[PET-OMat-S (machine-learned potential)] FeSi-type cobalt monosilicide, +1% biaxial strain in the (001) plane, other dimensions held (remark: without LO-TO splitting): highest zone-center phonon = 414 cm-1 [measured: unstrained CoSi (B20 cubic, P213): highest zone-centre phonon = 423.4 cm⁻¹ (single crystal, 40 K, inelastic neutron scattering)]
[GGA-PBE] HfPtSn (F-43m) (remark: without LO-TO splitting): highest zone-center phonon = 165 cm-1
[GGA-PBE] ordered Mg0.5Zn0.5Se (No. 115), -0.5% biaxial strain in the (100) plane (remark: without LO-TO splitting): highest zone-center phonon = 295 cm-1
[MACE-MPA-0 (machine-learned potential)] PdPt5GeSi5 (Pmm2) (remark: without LO-TO splitting): highest zone-center phonon = 370 cm-1
[GGA-PBE] double perovskite BYNO (remark: without LO-TO splitting): highest zone-center phonon = 770 cm-1 [measured: highest zone-centre phonon = 806 cm⁻¹ (powder, Raman)]
[GFN1-xTB (tight binding)] Pb6HgZnSe8 (No. 10) (remark: without LO-TO splitting): highest zone-center phonon = 196 cm-1
[rigid-ion Morse (force field)] titanium orthosilicate (TiSiO4) (No. 65), -1.5% biaxial strain in the (010) plane (remark: without LO-TO splitting): highest zone-center phonon = 981 cm-1
[rev-vdW-DF2] Al2B2N3P (Pmm2) (remark: without LO-TO splitting): highest zone-center phonon = 1412 cm-1